orthorhombic BaCaPt (space group No. 62), pH: 7
functional: a Pourbaix diagram (r2SCAN, with tabulated energies of ions and oxides)
driving force to decompose in water at pH 7 and 1.23 V: 4.75 eV per atom
share of its atoms other than O and H that dissolve or leave as gas at pH 7 and 1.23 V: 67 %
volume of the solids with oxygen that it turns into at pH 7 and 1.23 V, over its own: 0.3